Simulation summary

trigonal HfV3Cd2C2 (space group P3m1, No. 156) | PBEsol | ΔE_f: -0.38 eV per atom
bismuth oxychloride, 2D form | PBEsol | ΔE_f: -1.32 eV per atom
orthorhombic AgCu3 (space group Pmmn, No. 59) | r2SCAN | ΔE_f: 0.05 eV per atom
tetragonal lanthanum antimonide (space group P4/mmm, No. 123) | OFR2 | ΔE_f: -1.14 eV per atom [lab value: LaSb (Fm-3m): formation enthalpy = -261.1 kJ/mol, or -1.353 eV/atom (300 K, direct-reaction isoperibol calorimetry)]
tetragonal W4NbMo5 (space group P4/mmm, No. 123) | TPSS (remark: doubtful: it includes the strain energy of another functional's geometry) | ΔE_f: -0.03 eV per atom
cubic Ti2Pt6B (space group Fm-3m, No. 225) | LDA (remark: doubtful: it includes the strain energy of another functional's geometry) | ΔE_f: -0.59 eV per atom
Mn7Ni (space group Pmmm) | PBEsol (remark: doubtful) | ΔE_f: 0.00 eV per atom
monoclinic TaWV2C4 (space group C2/m, No. 12) | HSE06 | ΔE_f: -0.39 eV per atom
orthorhombic Au2Ag6As (space group Immm, No. 71) | r2SCAN+SOC (remark: doubtful: it includes the strain energy of another functional's geometry) | ΔE_f: 0.01 eV per atom
tetragonal YTiTa2O8 (space group I-4, No. 82) | HSE06 | ΔE_f: -3.17 eV per atom
tetragonal Hf2RuPdP2 (space group P-4m2, No. 115) | PBEsol | ΔE_f: -0.81 eV per atom
monoclinic Na2LaSbSe4 (space group P2/m, No. 10) | PBEsol | ΔE_f: -1.17 eV per atom
hexagonal Ba3V2O3S4 (space group P6_3, No. 173) | PBEsol | ΔE_f: -2.19 eV per atom
orthorhombic CoNiAl2 (space group Amm2, No. 38) | PBEsol | ΔE_f: -0.38 eV per atom
trigonal PdNi2InSb (space group P3m1, No. 156) | r2SCAN+rVV10 | ΔE_f: -0.26 eV per atom
tetragonal CaNiO2 (space group P4/mmm, No. 123) | HSE06 (remark: doubtful: it includes the strain energy of another functional's geometry) | ΔE_f: -2.10 eV per atom
HfSnGe2O8 (space group C2/m) | revTPSS (remark: doubtful: it includes the strain energy of another functional's geometry) | ΔE_f: -2.10 eV per atom
tetragonal Fe4Ga (space group I4/m, No. 87) | r2SCAN (remark: doubtful: it includes the strain energy of another functional's geometry) | ΔE_f: -0.03 eV per atom
monoclinic MnS6F2 (space group C2/m, No. 12) | r2SCAN+rVV10 | ΔE_f: -0.87 eV per atom
trigonal LaScAg2Cd2P4 (space group P3m1, No. 156) | vdW-DF-C09 (remark: doubtful: it includes the strain energy of another functional's geometry) | ΔE_f: -0.61 eV per atom
orthorhombic PNS2Cl6 (space group Immm, No. 71) | r2SCAN+D3(BJ) | ΔE_f: -0.41 eV per atom
tetragonal Mn3Co4Pb (space group P4/mmm, No. 123) | PBEsol | ΔE_f: 0.19 eV per atom
rhombohedral V2CrMn3 (space group R-3m, No. 166) | LDA (remark: doubtful: it includes the strain energy of another functional's geometry) | ΔE_f: -0.08 eV per atom
hexagonal PuGaSn (space group P6/mmm, No. 191) | SevenNet-0 (machine-learned potential) | ΔE_f: -0.38 eV per atom